HgZn2Cd2STe4 (P1, No. 1) by hybrid DFT (HSE06) → calculated Eg 1.38 eV
Ga4Se3S (Pm, No. 6) by HSE06+D3 → calculated Eg 2.10 eV
MnTcF6 (Fm-3m, No. 225), spins ferromagnetic by hybrid DFT (HSE06) → calculated Eg 3.53 eV
ZrSnPt3Se10 (P3m1, No. 156), -0.8% biaxial strain in the (0001) plane by vdW-DF3-opt1 → calculated Eg 0.00 eV
C6H8N10O10 (P-1, No. 2), +0.5% biaxial strain in the (001) plane by DD-PBE0 → calculated Eg 5.06 eV
C14H22Cl2Cu2N4O2 (P-1, No. 2) by HSE06+D3(BJ) → calculated Eg 1.46 eV
CuSnO2 (C2/m, No. 12) by HSE12 → calculated Eg 2.61 eV
Zn3Se2Te (I-4m2, No. 119), +2% uniaxial strain along [100] by PBE0-1/3 → calculated Eg 3.13 eV
Cd3HgTe4 (Pm-3m) by r2SCAN+D3(BJ) → calculated Eg 0.00 eV [expt.: Cd0.75Hg0.25Te (alloy, F-43m): optical gap = 1.15 eV (film, electrodeposited as x = 0.72, annealed at 300 C with Hg loss, optical absorption)]
inverse Heusler Mn2CoAl (F-43m) by HSEsol (remark: doubtful) → calculated Eg 0.00 eV
MgCdZn4Se6 (P3m1, No. 156), -2.25% uniaxial strain along [1-100], other dimensions held by hybrid DFT (HSE06) → calculated Eg 1.97 eV
La2NiCu (Amm2, No. 38), +4.5% shear strain between [100] and [001] by DFT (PBEsol) → calculated Eg 0.00 eV
rhombohedral LaNiO3, +2.4% uniaxial strain along [1-100], other dimensions held by DFT-LDA → calculated Eg 0.00 eV [expt.: unstrained LaNiO3 (R-3c): band gap = 0 eV (a metal, no gap)]
BAlN2 (Pca21) by DFT (PBEsol) → calculated Eg 4.31 eV
PbWF6 (I4/m) by DFT (r2SCAN) → calculated Eg 0.00 eV
Ruddlesden–Popper Sr3Ti2O7 (I4/mmm, No. 139), +1.5% biaxial strain in the (100) plane by DD-RSH-CAM → calculated Eg 4.59 eV [expt.: unstrained Sr3Ti2O7 (layered perovskite, I4/mmm): band gap = 3.2 eV]
Ti2Ta2N3 (I4/mmm) by SOGGA → calculated Eg 0.00 eV
Ga4Al3N3As4 (Imm2, No. 44), +3% biaxial strain in the (010) plane by r2SCAN0 → calculated Eg 1.03 eV
Li3AcSb2 (P-3m1, No. 164) by revM06 → calculated Eg 1.84 eV
PbZrN2 (R-3m, No. 166) by hybrid DFT (HSE06) → calculated Eg 0.56 eV
DyCsSe2 (R-3m, No. 166) by HISS (remark: doubtful: the run may have ended in a false, metastable or unconverged electronic or spin state) → calculated Eg 0.00 eV
IrCo3Ni4Ge4 (P3m1) by PBEsol+DMFT → calculated Eg 0.00 eV
BAl3Sb2As2 (Cmm2) by DFT (PBEsol) → calculated Eg 0.00 eV
Cd2Ge2Sb3P (C2, No. 5) by HISS+SOC → calculated Eg 0.51 eV
KTP-type RbTiPO5, at 2.5 GPa by LDA+U → calculated Eg 3.68 eV [expt.: RbTiPO5 (Pna21) at ambient pressure: optical gap = 3.35 eV (along b, polarized transmission)]
CrSi (P21/c, No. 14) by M06-SX → calculated Eg 0.00 eV [expt.: CrSi (P213): band gap = 0 eV (metallic, no gap)]
Lu2SeO5 (Aem2, No. 39) by r2SCANh → calculated Eg 4.18 eV
YbH4P2 (I41/amd, No. 141) by DFT (PBEsol) (remark: 4f levels left out) → calculated Eg 1.64 eV
Ge2SSe3 (Cm, No. 8) by QSGW → calculated Eg 3.14 eV
1T-SiTe2 (P-3m1, No. 164), +3% uniaxial strain along [11-20], other dimensions held by r2SCAN+D3(BJ) → calculated Eg 0.00 eV
C2F6Hg2O6S2 (P-1, No. 2), at 1.5 GPa by DFT-LDA → calculated Eg 3.36 eV
NaP3O8 (C2/m, No. 12), -3% uniaxial strain along [001], other dimensions held by hybrid DFT (HSE06) → calculated Eg 6.83 eV